| Crystal | Symmetry | Case | lab value | Method | Volume per atom [A^3/atom] |
|---|---|---|---|---|---|
| GaYN2 | P3m1, no. 156 | - | - | DFT-LDA | 14 |
| cubic perovskite PbCsBr3 | - | - | volume = 40.45 Å³/atom (diffraction) | vdW-DF2 | 45 |
| Ti3ZrO8 | Cmmm, no. 65 | - | - | r²SCAN+D3(BJ)-ATM | 11 |
| KMo3S3 | P63/m | -1% biaxial strain in the (0001) plane | - | GGA-PBE | 22 |
| NbYN2S | P-6m2, no. 187 | - | - | GGA-PBE | 15 |
| Cr2Nb2C3Si | P3m1 | - | - | SevenNet-0 (machine-learned potential) | 11 |
| WTiO5 | I4mm, no. 107 | at p = 8 GPa | - | vdW-DF-cx | 16 |
| W4SeS7 | Cm | -1% biaxial strain in the (100) plane | - | PBE+D3(BJ) | 17 |
| Sn2GeSi | Pmm2, no. 25 | - | - | GGA-PBE | 29 |
| TaTiSi2 | R-3m, no. 166 | +1% (0001) biaxial strain | - | GGA-PBE | 17 |
| MnIr | P4/mmm, no. 123 | +1.5% strain applied along the [110] axis | unstrained MnIr (P4/mmm): volume = 13.53 Å³/atom (diffraction) | DFT-LDA | 12 |
| ScGa2BN4 | P3m1 | - | - | MACE-MPA-0 (machine-learned potential) | 11 |